Fe5SiB2 (space group I4/mcm), neutral silicon vacancy (V_Si), Si-rich
functional: r²SCAN
remark: ends as B on Si's site beside a vacancy of B
ΔM_tot: 1.5 μ_B

CaPtAl9 (space group P63/mmc)
functional: r²SCAN
Pt-site Vzz: -6.72 ×10²¹ V/m²
electric field gradient asymmetry η at the platinum nucleus: 0.00

YPt2 in contact with InGaAs2(110)
functional: r²SCAN
specific interfacial energy: 0.26 J m⁻²

Ta2FeCoIr2Zn2 (space group P-4m2)
functional: r2SCAN with spin–orbit coupling
magnetocrystalline anisotropy constant: 0.087 MJ/m³
E_MAE: 0.031 meV per magnetic atom

Sc3Pd2Au3 (space group P-62m)
functional: r²SCAN
Au-site Vzz: 31.8 ×10²¹ V/m²
electric field gradient asymmetry η at the gold nucleus: 0.05
modulus of the gold nuclear quadrupole coupling e²Qq/h: 420 MHz
highest Au NQR frequency: 210 MHz

CoRh4ZnGa2 (space group P4/mmm)
functional: r2SCAN with spin–orbit coupling
magnetocrystalline anisotropy constant: 0.35 MJ/m³
E_MAE: 0.23 meV per magnetic atom
anisotropy field: 2.4 T
hardness parameter κ: 1.82
upper bound on (BH)_max: 26 kJ/m³

LaYAgAu (space group Amm2)
functional: r²SCAN
Au-site Vzz: -18.5 ×10²¹ V/m²
electric field gradient asymmetry η at the gold nucleus: 0.39
modulus of the gold nuclear quadrupole coupling e²Qq/h: 245 MHz
highest Au NQR frequency: 126 MHz

Y2RuAuC (space group P4/mmm)
functional: r²SCAN
Au-site Vzz: 2.66 ×10²¹ V/m²
electric field gradient asymmetry η at the gold nucleus: 0.00
modulus of the gold nuclear quadrupole coupling e²Qq/h: 35.2 MHz
highest Au NQR frequency: 17.6 MHz

Ti5Co3 (space group P4/mmm)
functional: r²SCAN
number of interstitial electrons per formula unit: 0.37

ScCrTaO6 (space group P4_2nm)
functional: r2SCAN with spin–orbit coupling
magnetocrystalline anisotropy constant: 0.028 MJ/m³
E_MAE: 0.017 meV per magnetic atom

CoFeRh4S8 (space group F-43m)
functional: r²SCAN
average QTAIM charge of Co: 0.88 e
average QTAIM charge of Fe: 1.04 e
average QTAIM charge of Rh: 0.63 e
average QTAIM charge of S: -0.56 e

FeGa(BO3)2 (space group R-3)
functional: r2SCAN with spin–orbit coupling
Fe orbital moment for magnetization along [−0.02 1 0.01]: 0.015 μ_B
Fe orbital moment for magnetization along [1 0.49 0.18]: 0.015 μ_B

Nb2NiGe (space group P21/m)
functional: r²SCAN
C15: -1.2 GPa
C25: 2.1 GPa

CaBi2O6 (space group P-31m), holes
functional: HSE06 with spin–orbit coupling
remark: The holes are so heavy that they may hop rather than move in bands, which the calculation assumes
largest ratio of power factor to scattering time at 300 K: 17 ×10¹⁰ W/(m K² s)
largest ratio of power factor to scattering time at 600 K: 25 ×10¹⁰ W/(m K² s)
largest ratio of power factor to scattering time at 900 K: 28 ×10¹⁰ W/(m K² s)

Nb5VRh2 (space group P-4m2)
functional: r2SCAN with spin–orbit coupling
magnetocrystalline anisotropy constant: -0.11 MJ/m³
E_MAE: -0.087 meV per magnetic atom

BiNb6S8 (space group P-3)
functional: r²SCAN
universal anisotropy factor AU: 1.9

Ba4GdPd3O12 (space group C2/m)
functional: HSE06
computed E_gap: 0.15 eV

Sc5Au2 (space group Ibam)
functional: r²SCAN
Au-site Vzz: 15.5 ×10²¹ V/m²
electric field gradient asymmetry η at the gold nucleus: 0.62
modulus of the gold nuclear quadrupole coupling e²Qq/h: 205 MHz
highest Au NQR frequency: 109 MHz

Rb2CeMnO4 (space group P2/m)
functional: r2SCAN with spin–orbit coupling
Mn orbital moment for magnetization along [1 0 −0.21]: 0.001 μ_B
μ_orb of Mn (spins ∥ b): 0.002 μ_B

CrGeTe3(0001)/Cs2PtCl6(111) heterointerface
functional: r2SCAN+rVV10 with HSE06 band edges
remark: this method missed its lab check
conduction-band offset (film minus the substrate): -0.28 eV

CaCrNiP2 (space group I-4m2)
functional: r²SCAN
magnon stiffness constant D: 728 meV Å²
micromagnetic exchange constant: 7.0 pJ/m

SrAl12O19 (space group P6_3/mmc), electrons
functional: r2SCAN with spin–orbit coupling
largest ratio of power factor to scattering time at 300 K: 2.8 ×10¹⁰ W/(m K² s)
largest ratio of power factor to scattering time at 600 K: 7.5 ×10¹⁰ W/(m K² s)
largest ratio of power factor to scattering time at 900 K: 12 ×10¹⁰ W/(m K² s)

Sr2Bi2O2S3 (space group C2/m), antisite sulfur on the oxygen sublattice (S_O)
functional: r2SCAN with HSE06 band edges
remark: further charges may be stable
(0/2+) charge transition level above the VBM: 0.39 eV

GaN–a-Ti0.8Y0.2O1.9 interface
functional: r2SCAN with hybrid band edges
remark: a learned potential made the glass; this method failed a lab check: barrier for electrons
conduction band offset (barrier for electrons): 0.758 eV

CaLa2Al (space group P4/mmm)
functional: r²SCAN
Ca-site Vzz: -1.11 ×10²¹ V/m²
electric field gradient asymmetry η at the calcium nucleus: 0.30
modulus of the calcium nuclear quadrupole coupling e²Qq/h: 1.10 MHz
highest Ca NQR frequency: 0.233 MHz
La-site Vzz: -6.32 ×10²¹ V/m²
electric field gradient asymmetry η at the lanthanum nucleus: 0.48

EuPdGe3 (space group I4mm)
functional: r2SCAN+U
Neel temperature: 10 K
mean-field ordering temperature: 11 K
TCW: -17 K
total magnon bandwidth W_mag: 0.99 meV
experimental value: Néel temperature 12.2 K (by Mössbauer spectroscopy, on a powder)

KAsO3 (space group P2_12_12_1)
functional: r²SCAN
u_rms(O) along a at 298 K: 0.141 angstrom
u_rms(O) along b at 298 K: 0.185 angstrom
root-mean-square displacement of oxygen along the c axis at 298 K: 0.184 angstrom

Ti4FeCo3 (space group P4/mmm)
functional: r2SCAN with spin–orbit coupling
local orbital moment on Ti for spin quantisation along the c axis: -0.014 μ_B
local orbital moment on Fe for spin quantisation along the c axis: 0.021 μ_B
Ti orbital moment for magnetization along the a axis: -0.014 μ_B
Fe orbital moment for magnetization along the a axis: 0.022 μ_B

TiCo2Pd (space group P4/mmm)
functional: r2SCAN with spin–orbit coupling
local orbital moment on Ti for spin quantisation along the c axis: -0.002 μ_B
Pd orbital moment for magnetization along the a axis: 0.002 μ_B

ScWMoO6 (space group P-31c)
functional: r2SCAN+U
distance to the convex hull: 51 meV/atom

P42/mnm MoO2(001) on P3121 GaAsO4(01-12)
functional: r2SCAN+rVV10
remark: this method failed a lab check: work of separation
interfacial work of separation: 1.26 J m⁻²

RbPbPS4 (space group P2_12_12_1), at 300 K
functional: r2SCAN+rVV10
κph: 0.41 W/m-K
lattice thermal conductivity κ_pure of isotopically pure material: 0.41 W/m-K
κ_lat (grain size 100 nm): 0.38 W/m-K
thermal diffusivity α (lattice only): 0.29 mm²/s
volumetric specific heat at constant volume: 1.39 MJ/(m³ K)
heat-capacity-weighted anharmonic linewidth-to-frequency ratio in percent: 7.0